DFT results

According to PET-OMat-S (machine-learned potential), CdFe<sub>6</sub>Si in R-3m has a modulus of rigidity (Hill average) of 42.07 GPa, an E<sub>VRH</sub> of 99.17 GPa, a second-order elastic constant C<sub>11</sub> of 156.7 GPa, a second-order elastic constant C<sub>12</sub> of 5.80 GPa, a second-order elastic constant C<sub>13</sub> of -6.89 GPa and a second-order elastic constant C<sub>33</sub> of 165.6 GPa.

At the PET-OMAD-S (machine-learned potential) level, AlGa<sub>4</sub>In<sub>3</sub>As<sub>8</sub> in Pm shows a lowest zone-centre optic mode frequency (negative when imaginary) of 32.97 1/cm.

According to PBEsol+U, CrTlF<sub>6</sub> in R-3 has a highest spin moment of any atom of 2.940 μB.

According to HSE06+D3, C8H8OSe2 in P-1 has a theoretical lowest direct band-gap energy E<sub>dir</sub> of 2.707 eV.

At the OFR2 level, ordered Sn<sub>0.5</sub>Si<sub>0.5</sub>O<sub>2</sub> in Pmma shows a volume of 22.2 Å3/atom.

According to mBEEF, Au2SnSb in Pmc21 has a density of electronic states g(E) within roughly 0.4 eV on either side of the Fermi level of 0.411 states/eV per atom.

According to rev-vdW-DF2, ordered InSe<sub>0.5</sub>S<sub>0.5</sub> in P-6m2 (ε<sub>biax</sub> = +1% in the (0001) plane) has a volume of 28.8 Å3/atom.

At the hybrid DFT (HSE06) level, Mg<sub>4</sub>CaBaSb<sub>4</sub> in Cmme shows a volume of 29.4 Å3/atom.

According to hybrid DFT (HSE06), Hg<sub>2</sub>Cd<sub>3</sub>S<sub>3</sub>Te<sub>2</sub> in I-4m2 has a volume of 29.3 Å3/atom.

At the r2SCAN+rVV10 level, C<sub>14</sub>H<sub>24</sub>N<sub>2</sub>NiO<sub>15</sub>P<sub>4</sub> in C2/c (P = 4 GPa) shows a volume of 8.1 Å3/atom. Experiment gives C14H24N2NiO15P4 (C2/c) at ambient pressure a volume of 9.56 Å³/atom (293 K, diffraction).

At the DFT (r2SCAN) level, Mo<sub>6</sub>NbTa<sub>5</sub> in Immm (ε<sub>biax</sub> = -1.5% in the (100) plane) shows a density of electronic states g(E) within roughly 0.4 eV on either side of the Fermi level of 0.692 states/eV per atom, a strain energy of 7.819 meV atom⁻¹ and a half-trace of the in-plane stress tensor (compression negative) of -5.234 GPa.

At the DFT (LDA) level, fergusonite YNbO4 in C2/c (+1.12% shear strain between [100] and [010]) shows a theoretical band gap of 3.58 eV. Measurements on unstrained YNbO4 (monoclinic fergusonite, C2/c) find a band gap of 4.56 eV (powder, 300 K, diffuse reflectance).

At the M06-SX level, Zn<sub>5</sub>MgSe<sub>2</sub>Te<sub>4</sub> in P3m1 (uniaxially strained by +2.25% along [1-100]) shows a theoretical band gap of 1.69 eV.

At the OFR2 level, AgGa3AsPSe2 in P2 (P2 order) (remark: doubtful: it includes the strain energy of another functional's geometry) shows an E<sub>form</sub> of -0.43 eV/atom.

According to PET-OMAD-S+D3(BJ) (machine-learned potential), Al<sub>4</sub>GaAsSb<sub>4</sub> in Imm2 has a modulus of rigidity (Hill average) of 29.10 GPa, an E<sub>VRH</sub> of 74.50 GPa, a Poisson's ratio ν<sub>H</sub> in the Hill approximation of 0.280, a theoretical Vickers hardness (H<sub>v</sub>, empirical model) of 4.393 GPa, a speed of sound (longitudinal, polycrystalline) of 4.563 km s⁻¹ and a transverse acoustic velocity v<sub>T</sub> in polycrystalline form of 2.521 km s⁻¹.

At the DFT (PBEsol) level, Sc4Pd2AgIn in No. 166 shows a density of electronic states g(E) within roughly 0.2 eV on either side of the Fermi level of 0.727 states/eV per atom.

According to rigid-ion Morse (force field), orthorhombic CaZrO3 in Pnma (+1.6% biaxial strain in the (010) plane) has a strain energy of 8.144 meV atom⁻¹ and a half-trace of the in-plane stress tensor (compression negative) of 6.124 GPa.

According to vdW-DF3-opt2, ZrPd8 in I4/mmm (at 2 GPa) has a density of electronic states g(E) within roughly 0.2 eV on either side of the Fermi level of 0.943 states/eV per atom.

According to DFT (r2SCAN), GaPb<sub>2</sub>AgS<sub>4</sub> in Pmn2<sub>1</sub> has a calculated density of 5.454 g/cc, a mean distance to the closest neighbouring atom of 2.422 Å, an a of 8.095 Å, a lattice parameter b of 8.683 Å, a unit-cell parameter c of 6.240 Å and an average distance from the Pb site to its 4 nearest neighbors of 2.908 Å.

At the PBEsol+DMFT level, ordered Mn<sub>2</sub>Ga<sub>0.5</sub>In<sub>0.5</sub> in Cmmm shows a theoretical band gap of 0.00 eV.

According to DFT (LDA), 3R-niobium disulfide has an E<sub>form</sub> of -1.25 eV/atom. In the lab, NbS2 (phase not stated) shows a formation enthalpy of -356 kJ/mol (298.15 K).

According to rev-vdW-DF2, VMo<sub>3</sub>S<sub>8</sub> in P-6m2 (P = 1.5 GPa) has a relative volume variation of -2.998 %.

According to DFT (r2SCAN), zirconium ditelluride (ZrTe<sub>2</sub>) in P-3m1 has a density of electronic states g(E) within roughly 0.2 eV on either side of the Fermi level of 0.197 states/eV per atom and an average band velocity magnitude at E<sub>F</sub> of 3.651 10⁵ m/s.

According to DFT (PBEsol), Cd4Sn2S3Se3 in Cm has a density of electronic states g(E) within roughly 0.4 eV on either side of the Fermi level of 0.145 states/eV per atom, a modulus of rigidity (Hill average) of 29.13 GPa, an E<sub>VRH</sub> of 76.39 GPa, a Poisson's ratio ν<sub>H</sub> in the Hill approximation of 0.311, a speed of sound (longitudinal, polycrystalline) of 4.091 km s⁻¹ and a transverse acoustic velocity v<sub>T</sub> in polycrystalline form of 2.142 km s⁻¹.